DFT results

MgHgSeTe (P3m1); DFT-r2SCAN; volume: 31.4 Å3/atom
cubic SrTiO3 (Pm-3m), at 3 GPa; GLLB-SC; calculated smallest valence-to-conduction band gap at the same k-point: 4.189 eV [measured: SrTiO3 (cubic perovskite, Pm-3m) at ambient pressure: smallest direct gap = 3.77 eV (single crystal, 300 K, spectroscopic ellipsometry)]
LiAg7 (No. 225), [110] axis strained uniaxially by +0.8%; GFN1-xTB (tight binding); ΔE vs. the undeformed cell: 0.197 meV/atom; stress along the uniaxial loading direction (positive for tension): 0.433 GPa
D022 TaAl3, [001] axis strained uniaxially by +1%; EAM (force field); volume: 16.9 Å3/atom [measured: unstrained TaAl3 (I4/mmm): volume = 15.75 Å³/atom (293 K, diffraction)]
TaTiV2O8 (No. 8), -3% (001) biaxial strain; DFT-PBEsol (remark: doubtful); ΔE vs. the undeformed cell: 25.55 meV/atom
HfTi3N2 (No. 31), -2.4% (001) biaxial strain; PET-OMAD-S (machine-learned potential); volume: 12.6 Å3/atom
MgCo2Sn2S2 (No. 12), -1.5% (001) biaxial strain; PET-OMat-S (machine-learned potential); ΔE vs. the undeformed cell: 2.592 meV/atom; average of the two in-plane principal stresses (tension taken as positive): -1.597 GPa
rocksalt ZrN; DFT-r2SCAN; volume: 12.1 Å3/atom [measured: volume = 11.99 Å³/atom (diffraction)]